Computed values

## AuAlSe2, sheet, +0.75% biaxial strain in its plane
rSCAN results
calculated smallest direct gap: 0.982 eV

## In2AlPAs2 (Imm2, No. 44), sheared by +1.5% between the [010] and [001] axes
optB86b-vdW results
calculated smallest direct gap: 0.497 eV

## cubic BaZrO3 (Pm-3m), +2.4% biaxial strain in the (110) plane
HSE06@PBE results
calculated smallest direct gap: 4.947 eV
expt.: unstrained BaZrO3 (cubic perovskite, Pm-3m): smallest direct gap = 4.89 eV (UV-visible transmittance)

## naquite (iron monosilicide)
GW (G₀W₀@PBE) results
remark: doubtful: the step to a band edge, which was taken from another method's bands, may not hold here
calculated smallest direct gap: 0.214 eV
expt.: smallest direct gap = 0.07 eV (cubic FeSi (B20), single crystal, 7 K, spectroscopic ellipsometry)